DFT results

crystal & space group & case & functional & remark & result & expt. \\
\hline
InAl3P2SbAs & Cm & -2% biaxial strain in the (100) plane & optPBE-vdW & - & hole mass (harmonic mean over directions) 0.247 m_e & - \\
CaLa$_{2}$O$_{4}$ & Fd$\bar{3}$m, No. 227 & cell parameters taken from CaY$_{2}$O$_{4}$ & HSE06 & - & mean distance to the nearest neighbour 2.227 Å; mean distance from the La site to its 6 nearest neighbours 2.337 Å & - \\
Fe$_{2}$WCSn & P4/mmm, No. 123 & cell parameters taken from Fe$_{2}$CrCSn & r2SCAN & - & net moment 0.77 μB per atom & - \\
Ti2Co2Pd2GaAl & P-4m2 & on the lattice of Mn2Co2Pd2GaAl & HSE06 & - & calculated band gap 0.00 eV & - \\
LuCl$_{3}$ & P6$_{3}$/m, No. 176 & - & PBEsol & doubtful: the cell is unstable against strain in DFT & elastic constant C11 3.32 GPa; elastic constant C12 23.57 GPa; elastic constant C13 33.50 GPa; elastic constant C33 101.9 GPa; elastic constant C44 30.83 GPa & - \\
ZrNiGe & Pnma, No. 62 & +3% uniaxial strain parallel to [100] & PET-OMAD-S (machine-learned potential) & - & energy relative to the unstrained cell 7.375 meV/atom; uniaxial stress, positive in tension 5.206 GPa & - \\
ordered ScSi$_{0.25}$Ge$_{0.75}$ & Cm, No. 8 & - & HSE06 & - & energy of formation -0.90 eV per atom & - \\
NaTlHg$_{2}$Sb$_{2}$ & P$\bar{3}$m1, No. 164 & - & MACE-MPA-0+D3(BJ) (machine-learned potential) & - & volume 27.4 Å³ per atom & - \\
ordered Mg$_{0.6}$Cd$_{0.2}$Zn$_{0.2}$Se$_{0.2}$Te$_{0.8}$ & Cm, No. 8 & - & MACE-MPA-0 (machine-learned potential) & - & volume 32.5 Å³ per atom & - \\
BaSr$_{2}$ZnTe$_{4}$ & P2/m, No. 10 & - & r2SCAN & - & hole mass (harmonic mean over directions) 0.358 m_e & - \\
Ni$_{7}$Zn$_{3}$ & C2/m, No. 12 & ferromagnetic order & LDA & - & density of states within about 0.4 eV of the Fermi level 1.150 states/eV per atom; spin polarisation near the Fermi level -17.12 %; largest spin moment on one atom 0.239 μB & - \\
Sb$_{2}$AsS$_{2}$ & C2/m, No. 12 & - & r2SCAN+D3(BJ) & - & volume 24.4 Å³ per atom & volume = 24.04 Å³/atom (diffraction) \\
In$_{2}$Ti$_{2}$O$_{7}$ & C2/m, No. 12 & -2% isotropic strain within the (001) plane & PBEsol & - & energy relative to the unstrained cell 7.507 meV/atom; mean in-plane stress, positive in tension -4.302 GPa & - \\
Hf1 N4 Ti2 Y1 & P2/m, No. 10 & - & PET-OMat-S (machine-learned potential) & without LO-TO splitting & top optical phonon 595 cm⁻¹ & - \\
C$_{4}$H$_{2}$N$_{10}$O$_{7}$ & Pc, No. 7 & at p = 3 GPa & SOGGA11 & - & hole mass (harmonic mean over directions) 3.473 m_e & - \\
PdIn$_{2}$SnO$_{6}$ & R3, No. 146 & - & HSE06 & - & energy of formation -1.14 eV per atom & - \\
WSe$_{2}$ & P$\bar{6}$m2, No. 187 & at p = 8 GPa & rev-vdW-DF2 & - & volume 19.9 Å³ per atom & WSe2 (P63/mmc) at ambient pressure: volume = 20.26 Å³/atom (diffraction) \\
Hf$_{3}$Si$_{3}$N$_{8}$ & R3, No. 146 & +4.5% isotropic strain within the (0001) plane & MS2 & doubtful & hole mass (harmonic mean over directions) 2.260 m_e & - \\
C4H12Br4FeP & F-43m & -1% biaxial strain in the (001) plane & LDA & - & net moment 0.23 μB per atom & - \\
SrAg$_{2}$Sn$_{2}$ & Pmmn, No. 59 & - & PBEsol & - & volume 24.7 Å³ per atom & SrAg2Sn2 (I4/mmm): volume = 25.58 Å³/atom (diffraction) \\
Sr3Ga2As4 & C2/c & -0.8% biaxial strain in the (100) plane & r2SCAN & - & mean electron mass 0.33 electron masses & - \\
Ag$_{2}$HgSnS$_{2}$Se$_{2}$ & Cm, No. 8 & - & PBEsol & - & energy of formation -0.22 eV per atom & - \\
LiLa$_{2}$FeO$_{6}$ & R$\bar{3}$, No. 148 & -1.5% uniaxial strain parallel to [0001] & mBJ & not the ground state & largest spin moment on one atom 2.399 μB & - \\
Hf3PdCoPtAl3 & P-6 & - & PET-OMat-S (machine-learned potential) & - & energy of formation -0.79 eV per atom & - \\
CsPtF$_{6}$ & R$\bar{3}$m, No. 166 & -1% uniaxial strain parallel to [1$\bar{1}$00] & r2SCAN & - & lattice constant a 7.914 Å; lattice constant c 7.908 Å; density 5.097 g/cm³; mean distance to the nearest neighbour 2.048 Å; shortest distance from Cs to its first shell of neighbours 3.024 Å; longest distance from Cs to its first shell of neighbours 3.229 Å & - \\
TaWIrPt$_{5}$ & Amm2, No. 38 & cell parameters taken from TaWIrCo$_{5}$ & PBEsol & - & density of states within about 0.2 eV of the Fermi level 0.600 states/eV per atom; shear modulus (Hill average) 255.9 GPa; Young's modulus (Hill average) 698.3 GPa; Poisson's ratio (Hill average) 0.365; longitudinal speed of sound in a polycrystal 6.717 km/s; transverse speed of sound in a polycrystal 3.100 km/s & - \\
CrMo$_{4}$Ni & P3m1, No. 156 & - & BEEF-vdW & - & density of states within about 0.2 eV of the Fermi level 1.146 states/eV per atom; spin polarisation near the Fermi level -7.56 %; largest spin moment on one atom 0.640 μB & - \\
VNiSi$_{3}$ & P2/m, No. 10 & - & MACE-MPA-0 (machine-learned potential) & - & lowest optical phonon at the zone centre (negative if imaginary) 57.18 cm⁻¹ & - \\
columbite-type SnO$_{2}$ & - & -4.5% isotropic strain within the (100) plane & r2SCAN & doubtful: two programs disagree under PBEsol & energy relative to the unstrained cell 40.20 meV/atom & - \\
Na$_{4}$HClBr$_{2}$ & P2/m, No. 10 & - & r2SCAN & - & hole mass (harmonic mean over directions) 2.307 m_e & - \\
Zn$_{2}$CdS$_{3}$ & Cmc2$_{1}$, No. 36 & - & LAK & - & hole mass (harmonic mean over directions) 0.518 m_e & - \\
CaIn$_{5}$O$_{8}$ & F$\bar{4}$3m, No. 216 & - & SevenNet-0 (machine-learned potential) & - & volume 14.8 Å³ per atom & - \\